First-principles data

Task: estimate the r2SCAN meta-GGA result for Ta2W2Mo (space group I4mm) (+3% uniaxial strain along [100]) (remark: without LO-TO splitting).
Answer: highest Γ-point phonon frequency 246 cm^-1

Task: estimate the DFT (PBEsol) result for hexagonal delafossite YCuO₂ (+2.4% shear strain between [11-20] and [1-100]) (remark: without LO-TO splitting).
Answer: highest Γ-point phonon frequency 730 cm^-1

Q: What does r2SCAN meta-GGA give for In₂Al₃As₃P₂ (space group #44) (at 8 GPa) (remark: without LO-TO splitting)?
A: The highest Γ-point phonon frequency is 456 cm^-1.

Q: What does r2SCAN meta-GGA give for AuInSn₂ (space group #123) (remark: without LO-TO splitting)?
A: The highest Γ-point phonon frequency is 102 cm^-1.

Task: estimate the DFT (PBEsol) result for GaAl3P3As (space group Pm) (remark: without LO-TO splitting).
Answer: highest Γ-point phonon frequency 430 cm^-1

Task: estimate the DFT (PBEsol) result for Cs₂SeI₄ (space group #139) (+2.4% biaxial strain in the (001) plane) (remark: without LO-TO splitting).
Answer: highest Γ-point phonon frequency 150 cm^-1

As measured, SiS2 (bulk chain structure of edge-sharing tetrahedra, Ibam) at ambient pressure has a highest zone-centre phonon of 630 cm⁻¹ (Raman).
Task: estimate the r²SCAN+D3(BJ) result for CdI2-type silicon disulfide (space group #164) (at 1.5 GPa) (remark: without LO-TO splitting).
Answer: highest Γ-point phonon frequency 583 cm^-1

Q: What does MACE-MPA-0 (machine-learned potential) give for Hf₄AuGeN₂ (space group #187) (remark: without LO-TO splitting)?
A: The highest Γ-point phonon frequency is 321 cm^-1.

Q: What does r2SCAN meta-GGA give for SrCaNI (space group P63mc) (remark: without LO-TO splitting)?
A: The highest Γ-point phonon frequency is 444 cm^-1.

Task: estimate the DFT (PBEsol) result for La₂AuCuGe₂ (space group #187) (remark: without LO-TO splitting).
Answer: highest Γ-point phonon frequency 210 cm^-1

Task: estimate the r2SCAN meta-GGA result for BaMgAg₂Si (space group #119) (on the lattice of BaMgAg2Al) (remark: without LO-TO splitting).
Answer: highest Γ-point phonon frequency 211 cm^-1

Task: estimate the DFT (PBEsol) result for Li₂Mg₂SbP (space group #99) (remark: without LO-TO splitting).
Answer: highest Γ-point phonon frequency 370 cm^-1

Q: What does DFT (PBEsol) give for omega-titanium (-2.4% uniaxial strain along [1-100]) (remark: without LO-TO splitting)?
A: The highest Γ-point phonon frequency is 225 cm^-1.

Q: What does HSE06 hybrid DFT give for BaLiSn (space group P63/mmc) (remark: without LO-TO splitting)?
A: The highest Γ-point phonon frequency is 280 cm^-1.

Task: estimate the r2SCAN meta-GGA result for PbSi₇C₂Ge₆ (space group #44) (+0.8% uniaxial strain along [001]) (remark: without LO-TO splitting).
Answer: highest Γ-point phonon frequency 629 cm^-1

Q: What does DFT (PBEsol) give for ordered HgS₀.₅Se₀.₅ (space group #115) (on the lattice of Cd2SSe) (remark: without LO-TO splitting)?
A: The highest Γ-point phonon frequency is 263 cm^-1.